Crystal & Space group & System & Functional & Remark & Result & measured \\
\hline
B1 indium nitride & - & using the ScN cell parameters & HSEsol & - & calculated band gap 2.0 eV & unstrained InN (P63mc): band gap 0.7 eV (photoluminescence) \\
trigonal Ge2Mn2O5 & P-3m1, no. 164 & - & rev-vdW-DF2 & - & density of states N(E) averaged over approximately E_F ± 0.2 eV 0.464 states/eV per atom; degree of spin polarisation around E_F -68.14 %; maximum local spin moment 2.672 μ_B & - \\
willemite-II silicon nitride & - & at 3 gigapascals & PBEsol & without LO-TO splitting & highest-frequency Γ mode without LO–TO splitting 934 cm⁻¹ & Si3N4 (beta, P63/m) at ambient pressure: highest zone-centre phonon 1045 cm⁻¹ (ceramic, 300 K, micro-Raman) \\
orthorhombic C4CrMoW2 & Pmm2, no. 25 & Pmm2 ordering, 22% unlike pairs & PBEsol & - & density of states N(E) averaged over approximately E_F ± 0.4 eV 0.232 states/eV per atom; energy relative to the Pmm2 ordering with 44% unlike pairs 0.069 meV atom⁻¹ & - \\
monoclinic Hg2SSe2Zn & Cm, no. 8 & - & Stillinger-Weber (force field) & - & Hill shear modulus 23.44 GPa; polycrystalline Young's modulus (Hill) 62.50 GPa; Poisson's ratio (Voigt–Reuss–Hill average) 0.333; longitudinal acoustic velocity (polycrystalline average) 3.607 km/s; aggregate shear-wave velocity V_S 1.804 km/s; elastic-constant Debye temperature T_D 205.4 K & - \\
Mn3Co6Ga2Si & I4/mmm & -0.5% biaxial strain in the (001) plane & PBEsol & - & V/N 11 Å³ per atom & - \\
tetragonal ordered Mg0.5Zn0.5O & P4/mmm, no. 123 & biaxially strained by +2% in the (001) plane & PBE & - & ε_⊥ (normal to the (001) plane) -1.732 % & - \\
cubic lanthanum ferrite (LaFeO3) & Pm-3m, no. 221 & at 3 gigapascals & LDA & - & density of states N(E) averaged over approximately E_F ± 0.2 eV 0.433 states/eV per atom; degree of spin polarisation around E_F -56.26 %; maximum local spin moment 2.663 μ_B & LaFeO3 (Pnma) at ambient pressure: ordered moment 4.65 μB (for Fe, 43 K, neutron powder diffraction) \\
gallium selenide (GaSe) & - & two-dimensional structure & PBEsol & - & formation energy per atom -0.6 eV per atom & - \\
tetragonal ordered Hf0.5Zr0.5GeO4 & I-4, no. 82 & biaxially strained by -2.25% in the (001) plane & revTPSS & - & calculated lowest direct bandgap 4.396 eV & - \\
monoclinic Al3As2In3P4 & Cm, no. 8 & biaxially strained by -0.8% in the (010) plane & PBEsol & - & effective mass of electrons 0.28 m0 & - \\
rhombohedral BiSb3Se2Te4 & R3m, no. 160 & - & PET-OMat-S+D3(BJ) (machine-learned potential) & - & lowest optical-branch frequency at the BZ center (negative for an imaginary mode) 19.12 cm⁻¹ & - \\
HfO2 & C2/m & +0.8% biaxial strain in the (100) plane & r2SCAN & - & cell length a 13.01 Å; b 3.981 Å; c-axis length 7.017 Å; theoretical density 8.075 g/cm^3; average nearest-neighbor distance ⟨d_NN⟩ 1.990 Å; smallest first-neighbour distance of oxygen 1.912 Å & unstrained HfO2 (phase not stated): density 10.108 g/cm³ (X-ray diffraction) \\
hexagonal lithium bromide (LiBr) & P63/mmc, no. 194 & biaxially strained by -2% in the (10-10) plane & GW (G0W0@PBE) & - & calculated lowest direct bandgap 7.105 eV & unstrained LiBr (NaCl structure, Fm-3m): band gap 7.6 eV \\
tetragonal ordered Ba0.5Ca0.5MnBi2 & P4mm, no. 99 & biaxially strained by -2% in the (100) plane & PBE & not the ground state & degree of spin polarisation around E_F -10.02 %; maximum local spin moment 3.770 μ_B & - \\
δ-Ga3Ni5 & - & - & PBEsol & - & density of states N(E) averaged over approximately E_F ± 0.2 eV 0.470 states/eV per atom & - \\